Calculated properties

[phonons alone in r2SCAN, at 300 K] BaTlSn intermetallic [P3m1]: electronic mean free path ℓ at room temperature calculated with r²SCAN = 3.5 nm
[r2SCAN+rVV10] orthorhombic Sb2Se3: mean atomic volume = 28 Å3/atom; vs measured: volume = 26.92 Å³/atom (diffraction)